IrTa7Nb7ReO40 (P1), (100) surface; r²SCAN (remark: may be polar); surface formation energy 0.84 J m⁻²
MnP-type PtGe (Pnma), (011) surface, slab: large; RPBE; E_ads of CO (RPBE) -0.38 eV
K2 Sr2 Te3 (R-3m); vdW-DF-cx; ΔE_f -1.38 eV atom⁻¹
delafossite CuCrO2; r²SCAN+U; largest atomic magnetic moment 2.44 Bohr magnetons; saturation magnetisation μ_0M_s 0.00 T; FM stabilisation energy against the most favourable competing order -7 meV per magnetic atom [measured: ordered moment = 2.8 μB (for Cr, give or take 0.2, the largest moment of an elliptical helix, at 5 K, by neutron diffraction, on a single crystal)]
Ga1 Mg2 Na1 Te4 (Pmn21); HSE; calculated energy band gap 2.78 eV
CuGa (Pnma); r²SCAN; net magnetization 0.00 μ_B/atom
O4 Sb2 Zn1 (Pnma); HSE; calculated energy band gap 2.95 eV
Fe6O7 (C2); r²SCAN+U+rVV10; cell volume per atom 10.9 Å³ per atom
Ni1 Rh1 Ta1 Te2 (Pnma); r²SCAN; calculated energy band gap 0.00 eV
Al2 Mg1 O4 (P213); r²SCAN; shear modulus μ 115 GPa; modulus of elasticity 290 GPa [measured: Al2 Mg1 O4 (Fd-3m): Young's modulus = 273 GPa (ceramic); Al2 Mg1 O4 (cubic, Fd-3m): shear modulus = 107 GPa (polycrystal, 293 K)]
B3 Re4 V1(001) slab (I4/mcm); r²SCAN; surface formation energy 3.22 J m⁻²
WSi2N4 (R3m); the study of doping limits (r²SCAN+rVV10, against HSE06's band edges); E_F − E_V at the p-type doping limit -2.06 eV; n-type doping limit below the conduction band minimum -0.35 eV; larger of the n-type and p-type doping limits -0.35 eV